Calculated properties

| Crystal | Space group | System | experiment | Method | Remark | Result |
|---|---|---|---|---|---|---|
| rutile TiO2 | - | -3% equibiaxial strain in (001), other strain components zero | - | PET-OMat-S (machine-learned potential) | - | lowest optical phonon at the zone centre (negative if imaginary) 57.99 cm⁻¹ |
| CoMgO2 | P3m1, no. 156 | - | - | DFT (PBE) | not the ground state | largest spin moment on one atom 2.525 μB |
| In5NSb4 | R3m, no. 160 | - | - | TPSS | - | density of states within about 0.2 eV of the Fermi level 0.183 states/eV per atom |
| GeSn2SSe2 | P3m1, no. 156 | - | - | DFT-LDA | - | volume 23 Å³/atom |
| InAgB2C2 | P-3m1, no. 164 | under 3 GPa | - | DFT (PBEsol) | - | lattice constant a 2.800 Å; lattice constant c 9.452 Å; density 6.945 g/cm³; mean distance to the nearest neighbour 1.986 Å; mean distance from the Ag site to its 18 nearest neighbours 2.707 Å |
| akimotoite (MgSiO3) | R-3, no. 148 | - | highest zone-centre phonon 802 cm⁻¹ (powder, 293 K, Raman spectroscopy) | PET-OMat-S (machine-learned potential) | without LO-TO splitting | highest zone-center phonon 762 cm-1 |
| Hf3SiO8 | P2/m, no. 10 | - | - | DFT (PBEsol) | - | mean distance from the Hf site to its 6 nearest neighbours 2.063 Å |
| TiWCN | P2/m, no. 10 | - | - | PET-OMat-S (machine-learned potential) | - | shear modulus (Hill average) 144.9 GPa; Young's modulus (Hill average) 372.6 GPa; Poisson's ratio (Hill average) 0.285; longitudinal speed of sound in a polycrystal 6.724 km/s; transverse speed of sound in a polycrystal 3.684 km/s; elastic Debye temperature 567.2 K |
| Cd2SeTe | Pmn21 | +4.5% shear strain between [001] and [100] | - | r2SCAN meta-GGA | - | calculated band gap 0.8 eV |
| GeSb2Te4 | - | ultrathin sheet | - | PET-MAD-S 1.6 (machine-learned potential) | - | mean in-plane Young's modulus of the sheet 68.39 N/m |
| delta-HAlO2 | Pmn2_1, no. 31 | - | a = 2.83 Å (single crystal, 295 K, single-crystal X-ray diffraction, on the paper's own axes), density 3.533 g/cm³ (δ) | DFT (PBE) | - | lattice constant a 2.862 Å; lattice constant b 4.256 Å; lattice constant c 4.765 Å; density 3.432 g/cm³; mean distance to the nearest neighbour 1.369 Å |
| TlCuF4 | R-3m, no. 166 | - | - | DFT (PBE) | doubtful: it includes the strain energy of another functional's geometry | formation energy -1.5 eV/atom |
| K2SeBr6 | Fm-3m, no. 225 | - | volume 30.91 Å³/atom (diffraction) | DFT (PBEsol) | - | volume 31 Å³/atom |
| La3Si2 | P4/mbm, no. 127 | under biaxial strain of -1% in the (110) plane | - | SevenNet-0 (machine-learned potential) | - | volume 28 Å³/atom |
| Sc2GaN3 | P-3m1, no. 164 | - | - | PET-OMAD-S (machine-learned potential) | - | formation energy -1.4 eV/atom |
| GeSi11 | C2, no. 5 | +1.5% [100]/[010] shear strain | - | GFN1-xTB (tight binding) | - | calculated band gap 0.4 eV |
| SnCdO2 | P4mm, no. 99 | - | - | HSE06@PBE | - | calculated band gap 1.0 eV |
| HfMg7 | Fm-3m, no. 225 | - | - | DFT (PBEsol) | doubtful: it includes the strain energy of another functional's geometry | formation energy 0.1 eV/atom |
| Cd4S3Se | R3m, no. 160 | under biaxial strain of -1% in the (0001) plane | - | PBE+D3(BJ) | - | electron effective mass 0.10 m_e |
| Ni2Co3Si10 | Immm, no. 71 | +3% equibiaxial strain in (001), other strain components zero | - | SevenNet-l3i5 (machine-learned potential) | - | energy relative to the unstrained cell 24.61 meV/atom; mean in-plane stress, positive in tension 9.205 GPa |
| GeSi3O8 | C2, no. 5 | under 8 GPa | - | HSE06@PBE | - | calculated band gap 6.8 eV |
| Ge2SSe | R-3m | - | - | DFT (PBE) | - | bulk modulus 61 GPa |
| Al4In4NP7 | Cm, no. 8 | - | - | GFN1-xTB (tight binding) | - | elastic Debye temperature 331.7 K |
| Co3Rh | P-6m2, no. 187 | - | - | CHGNet 0.3.0 (machine-learned potential) | - | volume 12 Å³/atom |